Computed values

Compound & Space group & Case & Method & Remark & Result & lab value \\
\hline
Rb₂TiF₆ & No. 164 & - & LDA+U & - & computed band gap 5.30 eV & - \\
RuS₂ & No. 58 & - & revPBE & - & enthalpy of formation -0.51 eV atom⁻¹ & RuS2 (Pa-3): formation enthalpy = -48.1 kcal/mol (298 K) \\
Ge2SbScSe5 & - & sheet, -1% biaxial strain in its plane & PBEsol & doubtful & directional harmonic mean hole mass ⟨1/mh*⟩⁻¹ 0.221 m₀ & - \\
Ni & - & - & r2SCAN & - & stiffness matrix element C12 181.8 GPa; stiffness matrix element C44 146.3 GPa; maximum spin magnetic moment on a single atom 0.721 μB; Poisson's ratio νH in the Hill approximation 0.296; speed of sound (longitudinal, polycrystalline) 6.309 km/s; transverse wave speed cT in a polycrystalline solid 3.396 km/s & C12 = 147 GPa (cubic, single crystal, 298 K), C44 = 125 GPa (cubic, single crystal, 298 K), ordered moment = 0.6 μB (for Ni, reduced to saturation at 0 K), Poisson's ratio = 0.31 (293 K), longitudinal speed of sound = 5.63 km/s (293 K, isotropic solid), transverse speed of sound = 3000 m/s, or 3 km/s (298 K) \\
FeCoNi & No. 156 & - & LDA (VWN) & - & electronic density of states near the Fermi level (within about 0.2 eV) 1.069 states/eV per atom; mean Fermi speed 2.446 10⁵ m/s; electron spin polarization in an energy window around EF -63.25 %; maximum spin magnetic moment on a single atom 2.583 μB & - \\
Si₃Ge₇ & No. 8 & - & PBE & doubtful & electron effective mass m* 0.13 m₀ & - \\
Bi₂Sb₂Se₃Te₃ & No. 8 & - & HSE06@PBE & - & computed band gap 0.50 eV & - \\
Ta₂NbSi₆ & No. 21 & at 5 GPa & PBE & - & volume per atom 14.3 Å³ per atom & - \\
W₂Se₃Te & - & free-standing 2D crystal, +1.5% uniaxial strain in its plane, at right angles to a shortest lattice vector & PBEsol & doubtful & ionisation energy 5.24 eV & - \\
MgSc₂Si₂ & No. 99 & - & WC & doubtful: it includes the strain energy of another functional's geometry & enthalpy of formation -0.04 eV atom⁻¹ & - \\
Fe₄Ta₂O₉ & No. 165 & +0.75% biaxial strain in the (0001) plane & PBE & - & volume per atom 11.3 Å³ per atom & - \\
La₃TaO₇ & No. 65 & +0.5% biaxial strain in the (001) plane & PBE & doubtful & electron effective mass m* 0.87 m₀ & - \\
SbB₃N₄ & No. 12 & - & r2SCAN+rVV10 & - & electronic density of states near the Fermi level (within about 0.4 eV) 0.083 states/eV per atom & - \\
Ge7Si & P3m1 & - & PBEsol & - & lowest optical phonon frequency at Γ (imaginary shown as negative) 48.70 cm-1 & - \\
Na₆Mn₂O₅ & No. 136 & - & PBE+U & - & magnetic moment 0.00 μB/atom & - \\
Li₂NbBiO₆ & No. 146 & -3% biaxial strain in the (0001) plane & PBE0@PBE & - & computed lowest direct band-gap energy E_dir 3.753 eV & - \\